First-principles data

Compound & Space group & Case & measured & Theory & Remark & Calculated Eg [eV] \\
\hline
cobalt disulfide (CoS₂) & Pa-3 & - & band gap = 0 eV (a metal, no gap) & HSE & - & 0.13 \\
SbSBr & Pnma & on the r2SCAN+rVV10 structure & band gap = 2.2 eV & B3LYP & it relaxed far from the starting structure & 2.84 \\
Pb3Bi(PO4)3 & Cc & - & - & PBE+D3 & - & 3.74 \\
Tl2CdSnSe4 & I-42m & on the r2SCAN+rVV10 structure & band gap = 1.39 eV (optical) & G0W0 from r²SCAN & - & 1.56 \\
LiEuPSe₄ & Ama2 & on the r2SCAN+rVV10 structure & band gap = 2.0 eV & CAM-B3LYP & - & 4.38 \\
chalcopyrite silver aluminum sulfide & - & - & band gap = 3.13 eV (chalcopyrite) & HSEsol & - & 3.08 \\
ZnB₁₂O₁₄(OH)₁₀ & P2₁/c & - & - & revPBE & - & 5.80 \\
yttrium scandium aluminum garnet (Y₃Sc₂Al₃O₁₂) & Ia-3d & - & band gap = 6.0 eV (garnet, 298 K) & revPBE+D3 & - & 4.53 \\
tetragonal thallium indium ditelluride & - & on the r2SCAN+rVV10 structure & band gap = 0.86 eV (indirect) & HSE & - & 0.94 \\
Pb3O4 & P42/mbc & on the r2SCAN structure & band gap = 2.14 eV (red lead) & HSE & - & 2.09 \\
wolframite indium tantalate & - & - & - & PBE+D3 & - & 3.64 \\
calomel (mercurous chloride) & - & on the r2SCAN+rVV10 structure & band gap = 3.5 eV & an optimally tuned hybrid with spin-orbit coupling & - & 4.11 \\
orthorhombic palladium disulfide & - & - & band gap = 0.7 eV & vdW-DF-cx & - & 0.00 \\
α-cadmium sulfate & - & - & - & AM05 & - & 3.33 \\
CaC2-type potassium superoxide & - & - & - & SCAN & - & 0.00 \\
sodium barium copper sulfide NaBa₂Cu₃S₅ & C2/m & - & - & r²SCANh & - & 1.37 \\